Task: estimate the PBE+D3 result for GePb5C5Sn (#8) (+3% biaxial strain in the (001) plane).
Answer: V/N 21.7 Å³ per atom

Q: What does PET-OMat-S (machine-learned potential) give for PbGe2SiO8 (#44) (at 4 GPa)?
A: The V/N is 10.3 Å³ per atom.

Task: estimate the PBEsol result for In3GaP4 (R3m).
Answer: V/N 24.1 Å³ per atom

Q: What does PBE give for vacancy-ordered double perovskite cesium hexachlorostannate?
A: The V/N is 34.4 Å³ per atom.
Experiment gives it a volume of 30.97 Å³/atom (diffraction).

Q: What does LDA give for CuAl (#166)?
A: The V/N is 12.7 Å³ per atom.
As measured, CuAl (C2/m) has a volume of 14.03 Å³/atom (diffraction).

Task: estimate the RPBE+D3 result for SnSi2C3 (#156) (-3% biaxial strain in the (0001) plane).
Answer: V/N 12.1 Å³ per atom

Task: estimate the MACE-MPA-0 (machine-learned potential) result for CdPbSeTe (#160).
Answer: V/N 29.4 Å³ per atom

Q: What does PBEsol give for PtNiGe (#6) (+2% uniaxial strain along [001])?
A: The V/N is 13.6 Å³ per atom.

Task: estimate the LDA result for LaYCu2Sb4 (#99).
Answer: V/N 22.6 Å³ per atom

Q: What does PBE give for zincblende magnesium selenide (#216)?
A: The V/N is 26.9 Å³ per atom.

Task: estimate the PBE+D3(BJ) result for 3R-MoSe2 (R3m) (+1% biaxial strain in the (0001) plane).
Answer: V/N 20.0 Å³ per atom

Task: estimate the rev-vdW-DF2 result for SnMgO2 (#6) (at 1.5 GPa).
Answer: V/N 15.7 Å³ per atom